DFT results

According to PBE0@PBE, an isolated sheet of BiLiCl$_{2}$Br$_{2}$ (space group Cmmm) (2 monolayers) has a theoretical band gap E$_{g}$ of 4.38 eV.

According to DFT (PBE), InGa3PAs2Sb (space group Pm) has a theoretical band gap E$_{g}$ of 0.00 eV.

According to HSE03, the (100) surface of Mg4CdS5 (space group I-4m2) (8.1 Å film) has a theoretical band gap E$_{g}$ of 3.46 eV.

According to HSE06@PBE, a (10$\bar{1}$0)-oriented surface of BiBaNa (space group P$\bar{6}$2m) (film 22.3 angstroms in thickness) has a theoretical band gap E$_{g}$ of 0.80 eV.

At the HSE06@PBE level, the (11-20) surface of AgHF2 (space group R-3m) (7.4 Å film) shows a theoretical band gap E$_{g}$ of 3.92 eV.

At the LAK level, a film with its surfaces parallel to the (110) planes of NaKH$_{2}$ (roughly 10 Å in thickness, a {100} face of the cubic parent, outermost potassium substituted with rubidium) shows a theoretical band gap E$_{g}$ of 2.90 eV.

According to HSE06@PBE, a (110)-oriented surface of cubic InP (space group F$\bar{4}$3m) (film 6.2 angstroms in thickness) has a theoretical band gap E$_{g}$ of 1.18 eV. When bulk InP (F-43m) is measured, the band gap is 1.34 eV (298 K).

According to hybrid DFT (HSE06), a (11$\bar{2}$0)-oriented surface of Mg$_{2}$SrN$_{2}$ (space group P$\bar{3}$m1) (film 7.3 angstroms in thickness) has a theoretical band gap E$_{g}$ of 1.49 eV.

According to HSE06@PBE, a (110)-oriented surface of ZnMgTe$_{2}$ (space group Pmc2$_{1}$) (film 11.6 angstroms in thickness) has a theoretical band gap E$_{g}$ of 2.72 eV.

According to DFT (r2SCAN), a (100)-oriented surface of PbFCl-type SmOCl (film 3.9 angstroms in thickness) has a theoretical band gap E$_{g}$ of 0.97 eV. Measurements on bulk SmOCl (tetragonal layered, DyOCl-type, P4/nmm) find an optical gap of 4.74 eV (powder, diffuse reflectance spectroscopy).

According to PBEsol+D3, luzonite-type Ga$_{3}$InP$_{4}$ has a theoretical band gap E$_{g}$ of 1.23 eV.

At the DFT (r2SCAN) level, Zn$_{3}$MgO$_{4}$ (space group Cmc2$_{1}$) shows a theoretical band gap E$_{g}$ of 1.83 eV. In the lab, Mg0.25Zn0.75O (alloy, wurtzite, P63mc) shows a band gap of 3.8 eV (film, 300 K, optical absorption).